First-principles data

crystal; symmetry; case; theory; remark; computed band gap [eV]; observed
beta-Li3TaO4; C2/c; -3% uniaxial strain along [100], other dimensions held; HSE; -; 6.22; unstrained Li3TaO4 (C2/c): smallest direct gap 4.85 eV (diffuse reflectance)
Bi4GaSe7; P-3m1; -; vdW-DF3-opt1; -; 0.00; -
Cu3MoS4; P-43m; -; r²SCAN; -; 0.00; -
CaFeSb2O6; R3; -; HSE; doubtful: the cell isn't fully relaxed; 2.46; -